DFT results

r2SCAN meta-GGA run on hexagonal MoGe2 (P6222) finished: cell volume per atom = 15.1 Å³/atom; vs lab value: MoGe2 (Pnma): volume 15.65 Å³/atom (diffraction)
r2SCAN+rVV10 run on BaAg2GeS4 (I222), no spin finished: cell volume per atom = 23.3 Å³/atom; vs lab value: BaAg2GeS4 (I-42m): volume 23.36 Å³/atom (diffraction)
DFT (PBEsol) run on tetragonal NbP (I41md) finished: cell volume per atom = 15.6 Å³/atom
r2SCAN+rVV10 run on tetragonal Hg2SbI (P-4m2), nonmagnetic calculation finished: cell volume per atom = 37.3 Å³/atom
r2SCAN+rVV10 run on AgCrP2S6 (C2/c) finished: cell volume per atom = 20.2 Å³/atom; vs lab value: AgCrP2S6 (P2/c): volume 20.32 Å³/atom (diffraction)
r2SCANh run on orthorhombic Ag2CdSiS4 (Pmn21) finished: cell volume per atom = 22.2 Å³/atom
r2SCAN+rVV10 run on CuAu-ordered InGaSb2 (P-4m2) finished: cell volume per atom = 31.5 Å³/atom
r2SCAN+rVV10 run on monoclinic Ag2InGaTe2Se2 (C2) finished: cell volume per atom = 28.9 Å³/atom
r2SCAN+U run on monoclinic ZnNi7Ge12O32 (Cm) finished: cell volume per atom = 10.2 Å³/atom
r2SCAN+rVV10 run on orthorhombic Cd3Te2Se (Cmc21) finished: cell volume per atom = 32.5 Å³/atom
r2SCAN meta-GGA run on cubic TmCuAgIn (F-43m) finished: cell volume per atom = 18.9 Å³/atom
r2SCAN meta-GGA run on rhombohedral ZnSiF6 (R-3) finished: cell volume per atom = 11.0 Å³/atom
r2SCAN meta-GGA run on α-Cu2As2O7 finished: cell volume per atom = 12.6 Å³/atom; vs lab value: volume 12.40 Å³/atom (293 K, diffraction)
r2SCANh run on tetragonal CuPN2 (I-42d) finished: cell volume per atom = 9.5 Å³/atom
r2SCAN meta-GGA run on tetragonal CaSn4Te5 (I4/mmm) finished: cell volume per atom = 32.6 Å³/atom
r2SCAN meta-GGA run on orthorhombic Ni2Co3O8 (Imm2) finished: cell volume per atom = 9.7 Å³/atom